DFT results

1. Sc4Ir2Au (space group R-3m), Mg substitutional on Sc (11-fold site), 1 out of 16: PBEsol density of states within about 0.4 eV of the Fermi level 0.564 states/eV per atom
2. MgMnAu2 (space group P4/mmm): GAM density of states within about 0.4 eV of the Fermi level 0.391 states/eV per atom, spin polarisation near the Fermi level -30.14 %, largest spin moment on one atom 4.090 μB
3. Mn2Ga2AlIn (space group Amm2): PBEsol density of states within about 0.4 eV of the Fermi level 0.580 states/eV per atom, spin polarisation near the Fermi level -8.10 %, shear modulus (Hill average) 66.67 GPa, Young's modulus (Hill average) 164.4 GPa, largest spin moment on one atom 1.601 μB, energy of mixing from MnGaAl and MnGaIn in the Amm2 structure 19.09 meV/atom
4. 1T-TaSe2 (space group P-3m1): r2SCAN density of states within about 0.4 eV of the Fermi level 0.473 states/eV per atom
5. tetragonal spinel CuCr2O4: AM05 density of states within about 0.4 eV of the Fermi level 0.567 states/eV per atom, spin polarisation near the Fermi level 98.10 %, largest spin moment on one atom 2.531 μB [experimental value: ordered moment 2.61 μB (for Cr, the total of its ferrimagnetic and antiferromagnetic components, at 2 K, by neutron diffraction, on a powder)]
6. TiIrGe (space group Pnma): mBEEF density of states within about 0.4 eV of the Fermi level 0.653 states/eV per atom
7. HfZrInAl (space group P4mm), neutral antisite In on the Al sublattice, supercell size: 32 atoms: HSE06 density of states within about 0.4 eV of the Fermi level 0.517 states/eV per atom
8. InB3P2As2 (space group Amm2): HSE06 density of states within about 0.4 eV of the Fermi level 0.010 states/eV per atom
9. La3Pt2Zn4 (space group C2/m), neutral Zn vacancy (next to 1 Pt and 2 Zn), supercell size: 27 atoms: vdW-DF-cx density of states within about 0.4 eV of the Fermi level 0.738 states/eV per atom
10. Pt2GeSi (space group Pmc2_1), neutral Pt vacancy (site 1 of 4), supercell size: 32 atoms: rMS-RPBEl density of states within about 0.4 eV of the Fermi level 0.266 states/eV per atom
11. Sc3TiN4 (space group Pm-3m): PBEsol density of states within about 0.4 eV of the Fermi level 0.168 states/eV per atom, shear modulus (Hill average) 183.3 GPa, Young's modulus (Hill average) 436.0 GPa, elastic constant C11 487.4 GPa, elastic constant C12 107.1 GPa, elastic constant C44 178.9 GPa
12. delta′-Ti2N: BEEF-vdW density of states within about 0.4 eV of the Fermi level 0.508 states/eV per atom